{"compound": "CdNa₂F₆", "space_group": "Fm3̄m, No. 225", "method": "WC", "heat of formation [eV atom⁻¹]": -1.72}
{"compound": "PdAu3", "space_group": "Imm2", "expt.": "PdAu3 (alloy, Fm-3m): formation enthalpy -32 kJ/mol (298 K, direct reaction calorimetry)", "method": "GGA-PBEsol", "heat of formation [eV atom⁻¹]": -0.06}
{"compound": "ZnIrMo", "space_group": "P4mm, No. 99", "method": "PET-OMAD-S (machine-learned potential)", "lowest ω_opt(Γ) (< 0 if imaginary) [cm^-1]": 75.25}
{"compound": "FeNbAs", "space_group": "F4̄3m, No. 216", "method": "revTPSS", "calculated energy gap [eV]": 0.64}